DFT results

[r2SCAN] NaCl-type RbH: calculated band gap = 3.32 eV; vs experimental value: optical gap = 4.91 eV (at an unstated temperature, by optical transmission)
[r2SCAN] HfZrN2O (I4mm), at 12 GPa: calculated band gap = 2.26 eV
[PBEsol] SrTeF6 (Fm-3m): calculated band gap = 4.38 eV
[DD-RSH-CAM] RbAgTiF6 (P312), on the lattice of KAgTiF6: calculated band gap = 8.77 eV
[PBEsol+SOC] AgCu (I41/amd, #141): calculated band gap = 0.00 eV
[WC] RbAlTe2 (I4/mcm), on the lattice of KAlTe2: calculated band gap = 1.76 eV
[r2SCAN] BaCu2BP (I4mm, #107): calculated band gap = 0.00 eV
[PBEsol+D3(BJ)] MgCdZnSe3 (Imm2, #44): calculated band gap = 1.52 eV
[LDA] CaIn2PbI3Br3 (P1, #1): calculated band gap = 2.55 eV
[PBEsol] scheelite-type CaMoO4, (001) biaxial strain, ε = -1%: calculated band gap = 3.37 eV; vs experimental value: unstrained CaMoO4 (tetragonal scheelite, I41/a): band gap = 3.79 eV (powder, UV-vis diffuse reflectance)
[MGGAC] MgTiN2 (R-3m, #166): calculated band gap = 0.89 eV
[HSE06] Ti4Ni3PtGe4 (P-43m, #215): calculated band gap = 0.53 eV
[MN12-SX] Al4P3As (P-4m2, #115): calculated band gap = 2.15 eV
[SCAN+rVV10] PtSiO3 (C2/m, #12): calculated band gap = 1.43 eV
[HSE06+D3(BJ)] BaBi2O4 (C2/m, #12), at 1.5 GPa: calculated band gap = 3.56 eV
[HSE06] Ba4SrTe5 (R-3m, #166), +3.6% strain applied along the [0001] axis: calculated band gap = 2.29 eV
[GW (G0W0 from PBEsol)] RbCsSc2Se4 (P-6m2, #187), keeping the RbCsSc2S4 lattice: calculated band gap = 2.39 eV
[LC-ωPBE] RbK2ReO4 (I-4, #82), (001) biaxial strain, ε = -0.8%: calculated band gap = 9.19 eV
[evGW@r2SCAN] CaZnOS (P3m1, #156): calculated band gap = 4.84 eV; vs experimental value: CaZnOS (P63mc): band gap = 3.7 eV (experimental value quoted from Sambrook et al. 2007)
[HSE06] CsCl-type LaIn (Pm-3m, #221): calculated band gap = 0.00 eV
[HSE06] Sn2Pb2S2TeSe (Pm, #6), +1.2% strain applied along the [100] axis: calculated band gap = 0.97 eV
[HSE06] BeZn4S4Se (R3m, #160): calculated band gap = 3.03 eV
[PBEsol] Pb2CdSnTe4 (R3m, #160) (remark: doubtful: the gap is so narrow that the bands may be crossed or inverted): calculated band gap = 0.10 eV
[r2SCAN0] CdHg4Te5 (Imm2): calculated band gap = 0.89 eV; vs experimental value: CdHg4Te5 (alloy, F-43m): band gap = 0.15 eV (295 K, standard empirical value)
[vdW-DF-cx] AgInTe2 (I-42m, #121), (110) biaxial strain, ε = -0.5%: calculated band gap = 0.96 eV; vs experimental value: unstrained AgInTe2 (chalcopyrite, I-42d): band gap = 0.95 eV
[HSE06] Cs2Na3LiF6 (C2, #5): calculated band gap = 8.12 eV
[PBEsol] Sr2GaNbO6 (Fm-3m, #225): calculated band gap = 3.38 eV; vs experimental value: Sr2GaNbO6 (I4/m): band gap = 3.8 eV (powder, diffuse reflectance)
[sX-LDA] AlN (F-43m, #216), -1.5% strain applied along the [111] axis: calculated band gap = 4.23 eV; vs experimental value: unstrained AlN (zinc blende, F-43m): band gap = 5.34 eV (indirect)
[HSE06] PdAl4Si (P4/mmm, #123): calculated band gap = 0.00 eV
[optB86b-vdW] NbCoSi2 (P4/nmm): calculated band gap = 0.00 eV
[LDA] Cu2ZrTe3 (C2/m, #12), at 2 GPa: calculated band gap = 0.00 eV
[rVV10] HfZrSnS6 (Cm, #8), (001) biaxial strain, ε = +1%: calculated band gap = 0.43 eV